Simulation summary

- NiAs-type SnCu (space group P63/mmc): PBE cell volume per atom 19.9 A^3/atom; vs experiment: volume 19.33 Å³/atom (diffraction)
- PtCu2Ni (space group F-43m, cubic): PBEsol lowest optical-branch frequency at the BZ center (negative for an imaginary mode) 145.5 1/cm
- B2NP (space group I-42d, tetragonal), +1.5% biaxial strain parallel to (110): GFN1-xTB (tight binding) electron band mass 0.71 m_0
- Zr2Ni (space group I4/mcm), at 6 GPa: LDA (VWN) calculated band gap 0.00 eV; vs experiment: Zr2Ni (I4/mcm) at ambient pressure: band gap 0 eV (a metal, no gap)
- AgNi2Ge (space group Fm-3m, cubic): PBE (remark: doubtful: it includes the strain energy of another functional's geometry) formation energy from the elements 0.02 eV/atom
- RuO2 (space group P42/mnm), +1% uniaxial strain along [110]: r2SCAN DOS within ~0.2 eV of EF 0.498 states/eV per atom, direction-averaged Drude plasma frequency 3.455 eV, ⟨ρλ⟩ (orientational average) 13.57 10⁻¹⁶ Ω m², E_strained − E_unstrained 1.453 meV per atom, applied uniaxial stress (σ > 0 for tension) 4.492 GPa; vs experiment: unstrained RuO2 (P42/mnm): plasma energy 5.22 eV (Drude term of Drude-Lorentz fit, bulk)
- AlRuNi (space group P3m1, trigonal), at the lattice parameters of NiCuAl: PBEsol lowest optical-branch frequency at the BZ center (negative for an imaginary mode) 129.5 1/cm
- LiF (space group Fm-3m): PET-OMAD-S (machine-learned potential) G_VRH 56.23 GPa, isotropic Young's modulus in the Voigt–Reuss–Hill (VRH) scheme 138.4 GPa, elastic stiffness coefficient c11 143.2 GPa, elastic stiffness coefficient c12 56.67 GPa, elastic stiffness coefficient c44 67.00 GPa, ν (Hill average) 0.230; vs experiment: shear modulus 48.5 GPa, Young's modulus 116 GPa (cubic, polycrystal, 293 K), C11 113.97 GPa (NaCl type, single crystal, 298 K, adiabatic), C12 42 GPa (cubic, single crystal, 298 K), C44 63.5 GPa (NaCl structure, single crystal, 298 K, adiabatic, ultrasonic), Poisson's ratio 0.214
- ordered Sc0.5In0.5N (space group P4/mmm, tetragonal): r2SCAN (remark: doubtful) mh* (harmonic average over directions) 0.532 m_0
- AlB2-type ZrB2: LDA elastic stiffness coefficient c33 470.9 GPa, elastic stiffness coefficient c44 275.7 GPa, ν (Hill average) 0.136, polycrystalline longitudinal sound velocity 9.710 km/s, vt (polycrystal) 6.301 km/s, Debye temperature ΘD from the average sound velocity 958.3 K; vs experiment: C33 436.1 GPa (single crystal, 300 K), C44 247.5 GPa (single crystal, 300 K), Poisson's ratio 0.11 (polycrystal), Debye temperature 585 K
- NbWC (space group P4/nmm): PET-MAD-S 1.6 (machine-learned potential) elastic stiffness coefficient c44 114.1 GPa, ν (Hill average) 0.293, polycrystalline longitudinal sound velocity 6.084 km/s, vt (polycrystal) 3.293 km/s, Debye temperature ΘD from the average sound velocity 464.5 K
- LaKO2 (space group R-3m, rhombohedral): LDA cell volume per atom 17.5 A^3/atom; vs experiment: volume 18.49 Å³/atom (diffraction)
- mixed-valence perovskite AuCsI3: PBEsol calculated Eg (direct) 0.493 eV; vs experiment: optical gap 1.31 eV (distorted perovskite, optical reflectivity)
- Al3P2Sb (space group I-4m2, tetragonal), +0.8% biaxial strain parallel to (001): PET-OMat-S+D3(BJ) (machine-learned potential) E_strained − E_unstrained 0.876 meV per atom, average in-plane stress (σxx + σyy)/2 (tensile > 0) 0.763 GPa
- 3C-SiC, under an applied pressure of 15 GPa: r2SCAN cell volume per atom 9.8 A^3/atom; vs experiment: SiC (F-43m) at ambient pressure: volume 10.35 Å³/atom (diffraction)
- half-Heusler LiZnAs (space group F-43m): r²SCAN+rVV10 calculated band gap 1.26 eV; vs experiment: band gap 1.51 eV
- alpha-quartz SiO2 (space group P3121), +2% biaxial strain in the (0001) plane, other dimensions held: PBEsol electron band mass 0.51 m_0; vs experiment: SiO2 (amorphous): electron mass 0.5 m_e (film, tunnelling effective mass, thermally grown thin oxide, Fowler-Nordheim tunnelling)
- body-centered tetragonal Sn (space group I4/mmm, tetragonal): PET-OMat-S (machine-learned potential) cell volume per atom 27.8 A^3/atom; vs experiment: volume 29.51 Å³/atom (diffraction)
- Ga3Pt2 (space group P-3m1, trigonal), +0.75% biaxial strain parallel to (0001): PBEsol ρλ product along [001] 22.89 10⁻¹⁶ Ω m², E_strained − E_unstrained 0.824 meV per atom, average in-plane stress (σxx + σyy)/2 (tensile > 0) 1.268 GPa
- HgCd2Se3 (space group I-4m2, tetragonal): PET-OMAD-S (machine-learned potential) elastic stiffness coefficient c44 21.70 GPa, ν (Hill average) 0.370, polycrystalline longitudinal sound velocity 3.295 km/s, vt (polycrystal) 1.496 km/s, Debye temperature ΘD from the average sound velocity 164.6 K
- vacancy-ordered double perovskite SnRb2Cl6: PBEsol calculated band gap 2.45 eV; vs experiment: optical gap 4.42 eV (powder, diffuse reflectance)
- Na2Te (space group Fm-3m, cubic), -2.4% biaxial strain parallel to (001): PBE cell volume per atom 32.0 A^3/atom; vs experiment: unstrained Na2Te (Fm-3m): volume 32.42 Å³/atom (diffraction)
- zinc-blende CdS (space group F-43m, cubic), -1.2% biaxial strain parallel to (001): Stillinger-Weber (force field) cell volume per atom 24.4 A^3/atom; vs experiment: unstrained CdS (F-43m): volume 24.81 Å³/atom (diffraction)
- Nb2TaTi (space group P4mm, tetragonal): PBEsol K0 167 GPa